SevenNet-l3i5 (machine-learned potential) run on MnFe2Ni9 (P4/mmm), +3% biaxial strain in the (110) plane finished: atomic volume = 11.6 A^3/atom
r2SCAN meta-GGA run on Pt8Ge3Si5 (Pm), -1% uniaxial strain along [100] finished: atomic volume = 15.6 A^3/atom
PBEsol+U run on monoclinic SrEuMg4Sb4 (P2/m, #10) finished: atomic volume = 29.4 A^3/atom
SevenNet-l3i5 (machine-learned potential) run on Cr6RuRhN2 (P4/mmm) finished: atomic volume = 11.1 A^3/atom
MEAM (force field) run on MnFe4 (I4/mmm) (remark: doubtful: it relaxed to a cell whose proportions differ from the given one's by over 8%) finished: atomic volume = 11.9 A^3/atom
DFT (PBE) run on cubic CsKNiF6 (F-43m, #216) finished: atomic volume = 19.1 A^3/atom
DFT (PBE) run on Ca3BPO3 (P63/mmc) finished: atomic volume = 16.9 A^3/atom
DFT (PBEsol) run on orthorhombic ordered Hf0.5Ti0.5OS (Cmmm, #65), P = 8 GPa finished: atomic volume = 14.5 A^3/atom
DFT (PBEsol) run on Te4Se5 (P1), +0.75% biaxial strain in the (100) plane finished: atomic volume = 27.8 A^3/atom
DFT (PBE) run on trigonal SrGaGeH (P3m1, #156) finished: atomic volume = 19.7 A^3/atom
r2SCAN meta-GGA run on tetragonal PtGe2 (I4/mmm, #139) finished: atomic volume = 17.1 A^3/atom; vs observed: PtGe2 (Pnnm): volume 17.39 Å³/atom (diffraction)
PET-OMat-S (machine-learned potential) run on rhombohedral CoAl5 (R-3c, #167) finished: atomic volume = 14.6 A^3/atom